DFT results

orthorhombic MnCo4Al2Ga (Pmmm) by r²SCAN+rVV10 (remark: doubtful) => net moment 0.6 μB/atom
tetragonal UAsSe (P4/nmm) by optB86b-vdW => net moment 0.8 μB/atom; vs measured: saturation moment per atom = 0.43 μB (4.2 K, spontaneous moment from easy-axis magnetisation)
cubic Ba2RuFeO6 (Fm-3m), uniaxial [111] strain of +0.75% by v2-sregTM => net moment 0.8 μB/atom
orthorhombic Cr2Se2ClI (Pmm2), +3% equibiaxial strain in (001) by LDA => net moment 1.0 μB/atom
tetragonal PuGa (I4/mmm), [110] axis strained by +2.25%, remaining dimensions unchanged by LDA (remark: doubtful: it relaxed to a cell whose proportions differ from the given one's by over 8%) => net moment 2.5 μB/atom
Rh5Fe (P4/mmm), at 10 GPa by PBEsol (remark: not the ground state) => net moment 0.4 μB/atom
NiO (Fm-3m) by r²SCAN+rVV10 (remark: doubtful) => net moment 1.0 μB/atom
tetragonal GdNiO2 (P4/mmm), under an applied pressure of 8 GPa by r²SCAN+SOC => net moment 2.0 μB/atom
orthorhombic MnGaAl3 (Imma) by r²SCAN => net moment 0.3 μB/atom
TiMnCo6 (P4/mmm), +0.5% biaxial strain in the (001) plane by PBEsol => net moment 0.0 μB/atom
hexagonal EuHgPb (P6_3mc) by HSE06 => net moment 2.3 μB/atom
tetragonal Mn2RuGaN (P4/mmm) by rMS-RPBEl => net moment 1.1 μB/atom
orthorhombic Fe2Pd3Ni3 (Pmmm) by PBEsol => net moment 1.2 μB/atom
monoclinic Mg2MoO4 (C2/c) by HSE06 => net moment 0.3 μB/atom
InCr4NiSe8 (F-43m), +2.25% uniaxial strain along [001], other dimensions held by BEEF-vdW => net moment 0.9 μB/atom
orthorhombic ordered MnSe0.5Te0.5 (Pmmn) by PBEsol (remark: not the ground state) => net moment 2.1 μB/atom
tetragonal Co2PtPd (P4/mmm), ferromagnetic configuration by r²SCAN => net moment 1.2 μB/atom
hexagonal MnNi6Zn (P-6m2) by r²SCAN => net moment 0.9 μB/atom
CsMnBr3 (P63/mmc), -1% biaxial strain in the (0001) plane by PBEsol (remark: not the ground state) => net moment 1.0 μB/atom
Sr3TiFe2O9 (P4/mmm), -0.8% uniaxial strain along [110] by PBEsol => net moment 0.4 μB/atom
tetragonal Rb3RhO4 (I4/mmm) by r²SCAN => net moment 0.2 μB/atom
tetragonal CoPtPd2 (I-4m2) by WC => net moment 0.7 μB/atom
monoclinic MnGeSe4 (C2/m), opposite spins on successive (110) layers by HSE06 => net moment 0.0 μB/atom
BaVO2H (P4/mmm) by r²SCAN => net moment 0.4 μB/atom
cubic TiCo7 (Fm-3m), -2.25% equibiaxial strain in (001), other strain components zero by r²SCAN (remark: doubtful) => net moment 1.3 μB/atom
rhombohedral BiGa2FeO6 (R3) by HSE06 (remark: not the ground state) => net moment 0.5 μB/atom
monoclinic Nb2CrMn3Ru6 (C2/m) by LDA => net moment 1.0 μB/atom
orthorhombic Hf2ZrVN4 (Pmmm) by optB86b-vdW => net moment 0.0 μB/atom
cubic LaCo2 (Fd-3m), ferromagnetic configuration by LDA (remark: doubtful) => net moment 0.0 μB/atom
monoclinic Co4Pt3Mn2 (C2/m) by r²SCAN => net moment 1.8 μB/atom
trigonal Ta2VSnSe8 (P3m1) by rev-vdW-DF2 => net moment 0.1 μB/atom
tetragonal TaMoCo5Ni (P4/mmm) by MGGAC => net moment 0.2 μB/atom